| crystal | space group | system | experiment | method | volume per atom [Å^3/atom] |
|---|---|---|---|---|---|
| BaPdAgSb2 | P4/nmm | - | - | r²SCAN | 25.7 |
| GeGaBiSe | P3m1 | - | - | rev-vdW-DF2 | 28.2 |
| Ba2CPNIBr | Pm | 2 + 2 superlattice | - | r²SCAN | 32.7 |
| YLuGe2 | #51 | superlattice period 1 + 1 | - | HSE | 22.0 |
| ZnMoO4 | P2/c | - | ZnMoO4 (P-1): volume 14.27 Å³/atom (diffraction) | GGA-PBEsol | 10.8 |
| CoAlGe | #62 | - | - | GGA-PBEsol | 14.1 |
| Cr2TiTe4 | #12 | - | - | GGA-PBEsol | 23.1 |
| BaC2 | C2/m | - | - | r²SCAN | 23.4 |
| ZrTiS4 | P2/m | - | - | r2SCAN+D3(BJ) | 20.8 |
| VCr2 | Fd-3m | - | - | vdW-DF3-opt1 | 12.2 |
| Cu4TiGeSe3S3 | Cm | 1 + 1 superlattice | - | GGA-PBEsol | 19.3 |
| Cs2MoI3Br3 | #156 | superlattice period 1 + 1 | - | PET-OMat-S (machine-learned potential) | 43.1 |
| CoIrNiPtCu6 | P1 | 2 + 2 superlattice | - | PET-OMat-S (machine-learned potential) | 12.4 |
| ordered Si0.5Sn0.25Ge0.25 | #115 | superlattice period 2 + 2 | - | GGA-PBEsol | 24.0 |
| Zr2Mn2Zn6CuHg | #160 | superlattice period 1 + 1 | - | GGA-PBEsol | 14.9 |
| TiTaV2Ge2 | #99 | - | - | GGA-PBEsol | 14.9 |
| Fe3Ru | #194 | - | - | GGA-PBEsol | 10.7 |
| MoWIrCo | P4/mmm | 1 + 1 superlattice | - | r²SCAN | 13.9 |
| SrAlBi2 | P4/mmm | - | - | HSE | 29.3 |
| ZrMoSe4 | Cm | - | - | r2SCAN+D3(BJ) | 22.4 |
| 3R-AgScO2 | - | - | - | HISS | 13.8 |
| CoPdPt6Si2Ge2 | Pm | 1 + 1 superlattice | - | HSE | 14.5 |
| MnCo2Al | #225 | - | - | GGA-PBEsol | 11.1 |
| BaHOCl | P63mc | - | - | HSE | 22.1 |